Simulation summary

1. Sn$_2$GeSi in P$\bar{4}$m2, tetragonal, (001) in-plane biaxial strain of -0.5%: PBEsol E$_{strain}$ 0.429 meV/atom, average in-plane stress (tensile positive) -0.468 GPa
2. Hg$_3$Bi$_2$S$_2$Cl$_8$ in C2/m, monoclinic: GLLB-SC calculated lowest direct band-gap energy E$_{dir}$ 4.903 eV [expt.: optical gap = 3.26 eV (at an unstated temperature, by optical measurement)]
3. Si2CSn in Pmm2: PBEsol heat of formation 0.44 eV/atom
4. TiSO$_5$ in Pnma, orthorhombic, under an applied pressure of 3 GPa: MACE-MPA-0+D3(BJ) (machine-learned potential) V/N 13.5 Å³/atom [expt.: TiSO5 (Pnma) at ambient pressure: volume = 12.95 Å³/atom (298 K, diffraction)]